Simulation summary

## tetragonal MgPt4Al4 (I4/mmm, No. 139)
PBE results
magnetic moment: 0.00 μB per atom

## RbAcHf2O6 (Pmn21)
PBEsol results
mass per unit volume: 9.04 g/cm3

## rhombohedral Ir2Se3 (iridium(III) selenide) (R-3c, No. 167), temperature: 300
Boltzmann equation in PET-MAD, on a structure that the potential relaxed and DFT didn't results
relative coherence contribution to the lattice thermal conductivity at 300 K (BTE, machine-learned potential): 0.0 %
relative weight of the four-phonon channel in the scattering of phonons that carry heat, from MLIP-based Boltzmann transport at 300 K: 2 %
phonon MFP at 50% of cumulative κL at 300 K from the Boltzmann transport equation with an MLIP: 118.3 nm

## Li3Ge (R-3m)
r²SCAN, from the optical spectrum results
plasma frequency ωp of the free electrons: 3.61 eV

## monoclinic Na4P2S6 (sodium hexathiohypodiphosphate) (C2/m, No. 12)
r²SCAN+rVV10 results
mass per unit volume: 2.17 g/cm3
energy relative to competing phases: -46 meV/atom
atomization energy per atom: 3.52 eV/atom

## orthorhombic BiInMoO6 (Pca2_1, No. 29)
r²SCAN results
largest e33 over all crystal orientations: 2.27 C/m²
piezoelectric charge coefficient d33 along the direction of its maximum: 17.9 pC/N
g33,max: 68.3 mV m/N
maximum shear-mode piezoelectric charge coefficient: 40.2 pC/N
hydrostatic piezoelectric coefficient dh: 16.5 pC/N
largest squared coupling factor of the longitudinal thickness mode: 13.6 %

## monoclinic SrCaICl3 (P2_1, No. 4)
r²SCAN+rVV10 results
magnetic moment: 0.00 μB per atom

## anti-Ruddlesden–Popper Ca4Bi2O
r²SCAN results
formation energy: -1.73 eV/atom

## rock-salt PaP
r²SCAN results
magnetic moment: 0.00 μB per atom

## orthorhombic In5Sn3 (Cmcm, No. 63)
r²SCAN results
mass per unit volume: 6.03 g/cm3
atomization energy per atom: 2.68 eV/atom
electronic density of states at the Fermi level N(EF): 0.293 per eV per atom

## tetragonal LiBO2 (lithium metaborate) (I-42d, No. 122)
HSE06 results
calculated minimum direct band gap: 9.30 eV
mass per unit volume: 2.91 g/cm3
energy relative to competing phases: -19 meV/atom
observed: LiBO2 (P21/c): optical gap = 7.56 eV (vacuum-UV transmission cutoff), density = 2.18 g/cm³

## hexagonal Li2As (P-62c, No. 190)
r²SCAN results
formation energy: -0.74 eV/atom

## monoclinic KAuI3 (C2/m, No. 12)
r²SCAN+rVV10 results
cell volume per atom: 38.6 A^3/atom
observed: KAuI3 (P21/c): volume = 39.01 Å³/atom (diffraction)

## hexagonal Ba2PtH2S (P-6m2, No. 187)
r²SCAN results
formation energy: -1.22 eV/atom

## Cs2Zn2AsP (P-6m2)
HSE06 results
calculated band gap: 0.97 eV

## L10 PtHg
r²SCAN results
cell volume per atom: 17.6 A^3/atom
observed: volume = 16.88 Å³/atom (diffraction)

## orthorhombic BiSbCl6 (Fddd, No. 70)
r²SCAN+rVV10 results
magnetic moment: 0.00 μB per atom

## hexagonal ScBe5 (P6/mmm, No. 191)
r²SCAN results
mass per unit volume: 2.39 g/cm3
energy relative to competing phases: -36 meV/atom
atomization energy per atom: 4.05 eV/atom
electronic density of states at the Fermi level N(EF): 0.24 per eV per atom
observed: density = 2.381 g/cm³ (X-ray density)

## monoclinic NbVO5 (P2_1/m, No. 11)
r²SCAN+rVV10 results
magnetic moment: 0.00 μB per atom

## CaO (calcium oxide)
evGW0 results
calculated band gap: 6.81 eV
observed: band gap = 7.0 eV

## monoclinic ZnAsS3 (C2/m, No. 12)
vdW-DF3-opt2 results
cell volume per atom: 20.7 A^3/atom

## tetragonal Na2BaSnS4 (I-42m, No. 121)
r²SCAN results
largest principal effective mass of holes: 1.42 m₀
m*_DOS,h: 2.08 m₀
VB1–VB2 splitting at the VBM: 0.22 eV
minimum energy spacing between the highest and second-highest valence bands near the band edge: 0.15 eV
electron–hole mass asymmetry (larger mean mass divided by smaller): 2.73
larger of the average electron and hole effective masses: 1.35 m₀

## elpasolite Cs2NaScF6
HSE06 results
calculated band gap: 9.44 eV

## cubic MgNbPt (F-43m, No. 216)
PBE results
mass per unit volume: 8.71 g/cm3
energy relative to competing phases: 326 meV/atom
atomization energy per atom: 4.95 eV/atom
electronic density of states at the Fermi level N(EF): 1.25 per eV per atom